Simulation summary

HSE06@PBE predicts that AlAs2Ga2P (Imm2) has a theoretical VBM–CBM gap of 1.94 eV. PBEsol predicts that the (100) surface of NbPt2 (Immm) (7.0 Å film) has a theoretical VBM–CBM gap of 0.00 eV. HISS gives the (11-20) Ac2S2Te surface (P-3m1) (4.8 Å slab) a theoretical VBM–CBM gap of 3.12 eV. HSE06 gives ClFH8N2 (F-43m) a theoretical VBM–CBM gap of 7.09 eV. PBEsol gives the (100) Ge2NbSi2Ti surface (C2) (4.3 Å slab) a theoretical VBM–CBM gap of 0.00 eV. WC predicts that the indium hafnium oxide In4Hf3O12 (P1) has a theoretical VBM–CBM gap of 2.56 eV. PBEsol predicts that the (010) surface of Rh2O3 (Pbcn) (10.3 Å film) has a theoretical VBM–CBM gap of 0.00 eV. Experimentally, bulk Rh2O3 (I, R-3c) has a band gap of 1.4 eV. mTASK gives a two-dimensional (2D) nanosheet of Ga4S2SeTe (Pm) (thickness 1 layer) a theoretical VBM–CBM gap of 2.69 eV. HSE06 gives the (010) GeSi2Sn surface (Fmm2) (H-passivated thin film, t = 9.7 Å) a theoretical VBM–CBM gap of 1.25 eV. HSEsol predicts that Mg4PdAu2 intermetallic (R-3m) has a theoretical VBM–CBM gap of 0.00 eV. HISS predicts that a (100) slab of Rh3In intermetallic (I4/mmm) (7.9 Å slab) has a theoretical VBM–CBM gap of 0.00 eV. HSE06 predicts that Zr2TiRh3 (Immm) has a theoretical VBM–CBM gap of 0.00 eV. HSE12 predicts that the titanium platinum selenide Ti2Pt3Se10 (C2/m) has a theoretical VBM–CBM gap of 0.75 eV. DD-r2SCANH predicts that Br5Rb2STa (I4mm) has a theoretical VBM–CBM gap of 3.81 eV. HISS predicts that the (110) surface of MgScZnIn (F-43m) (21.6 Å film) has a theoretical VBM–CBM gap of 0.00 eV. HSE06 gives the lanthanum titanium germanide LaTiGe (P4/nmm) a theoretical VBM–CBM gap of 0.00 eV. LAK gives GePd3Si2Y3 (P-62m) a theoretical VBM–CBM gap of 0.00 eV. r2SCAN+SOC gives Hf8S2SeTe (Imm2) a theoretical VBM–CBM gap of 0.00 eV. r2SCAN+SOC predicts that a (10-11) slab of RhPt2Ga2 intermetallic (P-3m1) (8.8 Å slab) has a theoretical VBM–CBM gap of 0.00 eV. HSE06 gives Cl2FRb (Cm) a theoretical VBM–CBM gap of 4.47 eV. PBEsol gives the magnesium iridium germanide MgIrGe (P4/nmm) a theoretical VBM–CBM gap of 0.00 eV. vdW-DF2 predicts that the (110) surface of CaPtAs (Pmc21) (7.8 Å film) has a theoretical VBM–CBM gap of 0.19 eV. Experimentally, bulk CaPtAs (I41md) has a band gap of 0 eV (a metal, no gap). HSE06 gives the (11-20) surface of Zr3Ta2AlC2 (P3m1) (7.9 Å film) a theoretical VBM–CBM gap of 0.00 eV. HSE06 gives chalcopyrite cadmium silicon diarsenide a theoretical VBM–CBM gap of 1.48 eV. In the lab, it shows a band gap of 1.6 eV. HSE06 gives the (110) surface of Ti3Sn (Cmcm) (5.0 Å film) a theoretical VBM–CBM gap of 0.00 eV. r²SCAN gives the (100) As4Ga5Sb surface (I-4m2) (4.1 Å slab) a theoretical VBM–CBM gap of 1.27 eV. HSE06 predicts that the (110) surface of Cs2BiF6 (Fm-3m) (9.9 Å film) has a theoretical VBM–CBM gap of 0.00 eV. HSE06 gives Cu2ZnPbTe4 (Fmm2) a theoretical VBM–CBM gap of 0.00 eV. HSE06 predicts that the (100) surface of MnNi2Zn (I4/mmm) (7.5 Å film) has a theoretical VBM–CBM gap of 0.00 eV. r2SCAN+D3(BJ) predicts that a (100) slab of yttrium gallium oxide Y4Ga2O (I4/mmm) (9.0 Å slab) has a theoretical VBM–CBM gap of 0.00 eV. HISS gives a (111) slab of Ca8Rh intermetallic (Fm-3m) (6.4 Å slab) a theoretical VBM–CBM gap of 0.00 eV. HISS predicts that a (11-20) slab of Ru2Ni2Cu3 intermetallic (R3m) (6.4 Å slab) has a theoretical VBM–CBM gap of 0.00 eV.